EuMoCN in R3m by PBE → magnetic moment 0.00 μB/atom
Be$_{11}$CP$_6$ in P1 by r²SCAN+rVV10 → density 2.29 g/cm³, energy above competing phases 65 meV/atom, cohesive energy 4.25 eV/atom
potassium hexafluoroantimonate (KSbF$_6$) in Ia-3 by DD-r²SCANH with spin-orbit coupling → excess of the least direct gap over the band gap by DD-r2SCANH 0.06 eV
SrCo$_4$O$_8$ (strontium cobalt oxide) in C2/m by r²SCAN+U → volume 12.3 Å³/atom
Cs$_4$Ni$_3$F$_{12}$ (cesium nickel fluoride) in P2/m by r²SCAN+U (remark: the magnetic order is undecided) → largest atomic moment 1.73 μB, magnetisation 0.14 T, lead of parallel spins over the best other order 0.0 meV per magnetic atom
GaCr2VO6 in R3 by r²SCAN+rVV10 → volume 9.7 Å³/atom
ScNiPdSi$_3$ (scandium nickel palladium silicide) in I4/mmm by r²SCAN → volume 14.9 Å³/atom
Na$_3$ScO$_3$ (sodium scandium oxide) in C2/m by r²SCAN → formation energy -2.21 eV/atom
BiTe$_2$S in Cmcm by optB86b-vdW → density 7.34 g/cm³, energy above competing phases 127 meV/atom, states at Fermi level 0.32 per eV per atom
Li$_3$AlS$_3$ (lithium aluminum sulfide) in C2 by G0W0 with spin-orbit coupling → calculated band gap 5.81 eV
CsMnPO$_4$ in Pna2$_1$ by r²SCAN+rVV10 → formation energy -2.43 eV/atom
LaPtAs (lanthanum platinum arsenide) in P6$_3$/mmc by r²SCAN → magnetic moment 0.00 μB/atom
PrPt2Be in P6222, no spin by PBE → shear modulus 34 GPa, Young's modulus 94 GPa
BaTc$_2$Sb$_2$ (barium technetium antimonide) in I4/mmm by r²SCAN+rVV10 (remark: the magnetic order is undecided) → largest atomic moment 1.16 μB, magnetisation 0.00 T, size of the spin polarisation at Fermi level 0.0 %, lead of parallel spins over the best other order -2 meV per magnetic atom
Fe$_2$OF$_3$ in C2/m by r²SCAN+U → magnetic moment 0.17 μB/atom
Li$_8$AlSn intermetallic in R-3m by r²SCAN → volume 17.7 Å³/atom
silver aluminum selenide (AgAlSe$_2$) in R-3m by r²SCAN → volume 20.1 Å³/atom [experiment: AgAlSe2 (I-42d): volume 23.83 Å³/atom (diffraction)]
Cs$_2$AgAlF$_6$ (cesium silver aluminum fluoride) in Fm-3m by r²SCAN0 → formation energy -3.15 eV/atom
Ba$_2$CrO$_2$(CO$_3$) in Pmc2$_1$ by r²SCAN+U+rVV10 → magnetic moment 0.00 μB/atom
rutile palladium(II) fluoride by HSE06 → formation energy -1.39 eV/atom [experiment: formation enthalpy -495 kJ/mol, or -1.71 eV per atom (at 298 K, by solution calorimetry)]
K$_2$Tl$_2$Ni$_3$Cl$_{10}$ (potassium thallium nickel chloride) in I4/mmm by r²SCAN+U → density 4.15 g/cm³, energy above competing phases 28 meV/atom
KNaBi$_2$O$_4$ (potassium sodium bismuth oxide) in C2 by r²SCAN → magnetic moment 0.00 μB/atom
SiHS in R-3 by HSE06 → calculated band gap 4.05 eV
Al(OH)F$_2$·H$_2$O in C2/m by r²SCAN+rVV10 → volume 8.0 Å³/atom
OsTeSe in Pmn2$_1$ by r²SCAN → magnetic moment 0.00 μB/atom
Lu$_2$HfH$_2$O$_4$ in Imm2 by r²SCAN → density 9.71 g/cm³
Hf3Ir2PdAl3 in P-62m by r²SCAN → density 11.99 g/cm³, cohesive energy 6.30 eV/atom, states at Fermi level 0.488 per eV per atom
HgTa3S6 in Cmcm by r²SCAN → formation energy -1.06 eV/atom
NiV3S6 in C2/c by r²SCAN → density 4.02 g/cm³, energy above competing phases 36 meV/atom, cohesive energy 4.65 eV/atom, states at Fermi level 0.47 per eV per atom
Ta$_3$Ni$_4$Ga$_5$ intermetallic in P-43m by r²SCAN+rVV10 → formation energy -0.28 eV/atom
Li$_3$La$_3$TlIn$_2$ intermetallic in P-62m by r²SCAN → formation energy -0.43 eV/atom
vacancy-ordered double perovskite rubidium hexachloroplatinate in Fm-3m by HSEsol → formation energy -1.40 eV/atom [experiment: formation enthalpy -1245.6 kJ/mol, or -1.4344 eV/atom (298 K)]